crystal	space group	system	experimental value	method	remark	result
Nb$_{4}$C$_{3}$N	No. 221	-	-	PBE	-	ρ 7.860 g/cm3; average nearest-neighbor distance 2.233 Å; lattice parameter a 4.466 Å; mean nearest-neighbour (NN) distance of carbon for a coordination number of 6 2.233 Å; mean nearest-neighbour (NN) distance of nitrogen for a coordination number of 6 2.233 Å
HfTi2N3	P-3m1	-	-	MACE-MPA-0 (machine-learned potential)	-	V/N 10.3 Å³ per atom
Al$_{2}$YInN$_{4}$	No. 156	-	-	MACE-MPA-0 (machine-learned potential)	-	V/N 13.8 Å³ per atom
Ga$_{3}$AlZnCdO$_{8}$	No. 160	-	-	PBEsol+U	-	V/N 10.7 Å³ per atom
Hf2Cd	I4/mmm	(001) surface, 6.9 Å film	-	LDA	-	electron work function 4.35 eV
InAg$_{3}$	No. 164	neutral $\mathrm{Va_{Ag}}$ (next to 12 Ag), 36-atom host supercell	-	LDA	doubtful	DOS near E$_{F}$ (about ±0.4 eV) 0.297 states/eV per atom
rock-salt GeC	Fm-3m	(001) surface, 19.5 Å film	-	r²SCAN+D3(BJ)	-	DOS near E$_{F}$ (about ±0.2 eV) 0.359 states/eV per atom
3R-silver gallate	-	neutral $\mathrm{Ga_{Ag}}$, 28-atom host supercell	undoped AgGaO2 (3-layer polytype, R-3m): band gap 2.5 eV (powder, diffuse reflectance)	vdW-DF2	-	calculated widest DOS gap near the Fermi level E$_{F}$ 0.956 eV; calculated ε(lowest unoccupied) − ε(highest occupied) 0.956 eV
CoNiTiSnO6	R3	-	-	PBEsol	-	heat of formation -1.68 eV per atom
SnSiGe$_{2}$	No. 115	-	-	r2SCAN	-	DOS near E$_{F}$ (about ±0.4 eV) 0.032 states/eV per atom
Mg4ZnS5	C2/m	(100) surface, 15.9 Å film	-	PBE	-	electron affinity 3.71 eV
NbSe2	P63/mmc	sheet, 3 layers	-	optB88-vdW	-	cleavage energy E$_{cl}$ 0.44 J/m2